Simulation summary

r2SCAN+D3 predicts that tetragonal Mn<sub>3</sub>O<sub>4</sub> (I4<sub>1</sub>/amd) (remark: D3 may have made this false) has an elastic constant C33 of 174 GPa, an elastic constant C44 of 49.9 GPa and an elastic constant C66 of 24.6 GPa.

When WBi2O6 (Pca21) is measured, the volume is 13.55 Å³/atom (diffraction). HSE06+D3 gives orthorhombic WBi<sub>2</sub>O<sub>6</sub> (Pca2<sub>1</sub>) a volume of 13.3 Å³ per atom.

As measured, Tl3AsSe3 (R3m) has a band gap of 1.3 eV. HSEsol gives Tl3AsSe3 (R3m) a computed least direct gap of 0.90 eV.

In the lab, RuP4 (P-1) shows a band gap of 0.64 eV (h, triclinic, powder, 400 to 550 K, thermal gap, twice the resistivity activation energy, resistivity vs temperature). DD-r2SCANH with spin-orbit coupling gives beta-RuP<sub>4</sub> (P-1) (with r2SCAN cell and atomic positions) a computed band gap of 1.67 eV.

In experiments on TiMgO3 (R-3), the bulk modulus is 161 GPa (single crystal, high-pressure single-crystal X-ray diffraction). AM05, under hydrostatic pressure predicts that ilmenite TiMgO<sub>3</sub> has a bulk modulus of 166 GPa.

Experimentally, Mg2Si (Fm-3m) has a volume of 21.34 Å³/atom (diffraction). PET-OMATPES (a learned potential that was trained on r2SCAN), at its own relaxed structure and not DFT's predicts that antifluorite Mg<sub>2</sub>Si has a volume of 21.2 Å³ per atom.

MS2 predicts that D022 Al<sub>3</sub>Nb has a volume of 15.8 Å³ per atom.

When Pt2La (Fd-3m) is measured, the volume is 19.63 Å³/atom (diffraction). PET-OMat (a learned potential that was trained on PBE), at its own relaxed structure and not DFT's gives C15 Pt<sub>2</sub>La (Fd-3m) a volume of 20.2 Å³ per atom.

optB86b-vdW predicts that orthorhombic VPbO<sub>3</sub>Cl (Pnma) has a volume of 15.8 Å³ per atom.

Measurements on BaSi2O5 (Pnma) find a refractive index of 1.617 (sanbornite (β, orthorhombic), at 589 nm, single value for biaxial crystal). RPBE gives BaSi2O5 (Pnma) (remark: of the electrons alone, at long wavelengths) a refractive index of 1.63 and a birefringence of 0.0283.

As measured, BaLiF3 (Pm-3m) has a refractive index of 1.544 (powder, at 589 nm, grain immersion). r2SCAN0 gives inverse perovskite BaLiF<sub>3</sub> (remark: of the electrons alone, at long wavelengths) a refractive index of 1.54 and a birefringence of 0.000.

Measurements on Tb (P63/mmc) find a bulk modulus of 39.9 GPa (α, hcp, isothermal). optB86b-vdW predicts that hcp Tb (P6<sub>3</sub>/mmc) has a bulk modulus of 42 GPa.

Experimentally, V4GaSe8 (F-43m) has a = 10.135 Å (diffraction). revPBE+D3 gives lacunar spinel V<sub>4</sub>GaSe<sub>8</sub> (F-43m) a lattice constant a of 9.989 Å.

r²SCAN predicts that cubic BaTiO3 (Pm-3m) has a cohesive energy of 6.45 eV per atom.

Experimentally, SrSO4 (Pnma) has a volume of 12.83 Å³/atom (diffraction). optB88-vdW predicts that celestine (SrSO<sub>4</sub>) has a volume of 12.9 Å³ per atom.

Experimentally, PbF2 (Fm-3m) has a = 5.927 Å (β, fluorite type). r²SCAN predicts that fluorite-type PbF<sub>2</sub> has a lattice constant a of 5.921 Å.

In experiments on SiP (Cmc21), the formation enthalpy is -62 kJ/mol (298 K, relative to white phosphorus). DFT-LDA predicts that orthorhombic SiP has a formation energy of -0.14 eV per atom.

In experiments on CsBi4Te6 (C2/m), a = 51.92, b = 4.402, c = 14.512 Å (single crystal, 293 K, single-crystal X-ray diffraction, on the paper's own axes). revPBE+D3 gives CsBi4Te6 (C2/m) a lattice constant a of 51.315 Å, a lattice constant b of 4.349 Å, a lattice constant c of 14.384 Å and a cell angle β of 101.47 degrees.

OFR2 gives rhombohedral Ca<sub>2</sub>N (R-3m) an elastic constant C33 of 58.9 GPa, an elastic constant C44 of 4.0 GPa and an elastic constant C66 of 39.4 GPa.

vdW-DF3-opt2 predicts that L21 SnCuRh<sub>2</sub> has a formation energy of -0.33 eV per atom.

In the lab, LaPt (Cmcm) shows a = 3.974, b = 11.037, c = 4.558 Å (on the paper's own axes). DFT-LDA predicts that LaPt (Cmcm) has a lattice constant a of 3.914 Å, a lattice constant b of 10.896 Å and a lattice constant c of 4.452 Å.

As measured, NiS (P63/mmc) has an ordered moment of 1.45 μB (powder, for Ni, 4.2 K, neutron diffraction). DFT-LDA predicts that alpha-NiS has a spin moment of Ni of 0.00 μB.

Experiment gives FeSO4 (phase not stated) a formation enthalpy of -928.4 kJ/mol (298 K). BLYP predicts that orthorhombic FeSO<sub>4</sub> (Pnma) has a formation energy of -1.18 eV per atom.

vdW-DF-cx gives alpha-Mn<sub>2</sub>SiO<sub>4</sub> an elastic constant C33 of 237 GPa, an elastic constant C44 of 41.3 GPa and an elastic constant C66 of 32.9 GPa.

Measurements on In2Zn2S5 (R3m) find a volume of 22.00 Å³/atom (diffraction). BEEF-vdW predicts that rhombohedral In<sub>2</sub>Zn<sub>2</sub>S<sub>5</sub> (R3m) has a volume of 23.2 Å³ per atom.

PBE+D3 gives 2H-WSe<sub>2</sub> a highest phonon at Γ with LO-TO splitting of 306 cm⁻¹.

In the lab, K2S (Fm-3m) shows a volume of 33.65 Å³/atom (diffraction). GGA-PBEsol predicts that cubic K<sub>2</sub>S (Fm-3m) has a volume of 32.9 Å³ per atom.

Experiment gives CaSe (Fm-3m) a bulk modulus of 51 GPa. r2SCAN+rVV10 gives NaCl-type CaSe a bulk modulus of 54 GPa.

When SnO2 (P42/mnm) is measured, the C33 is 449.6 GPa (cassiterite (rutile structure), 298 K), the C44 is 103.1 GPa (cassiterite (rutile structure), 298 K) and the C66 is 207.4 GPa (single crystal). revPBE predicts that tetragonal rutile SnO<sub>2</sub> has an elastic constant C33 of 363 GPa, an elastic constant C44 of 81.8 GPa and an elastic constant C66 of 170 GPa.

MS2 predicts that monoclinic CrP<sub>4</sub> (C2/c) has a volume of 15.5 Å³ per atom.

Experiment gives Be2SiO4 (R-3) a volume of 8.82 Å³/atom (diffraction). BLYP predicts that rhombohedral Be<sub>2</sub>SiO<sub>4</sub> (R-3) has a volume of 9.2 Å³ per atom.

r2SCAN+D3 predicts that monoclinic SnGeS<sub>3</sub> (P2<sub>1</sub>/c) has a formation energy of -0.45 eV per atom.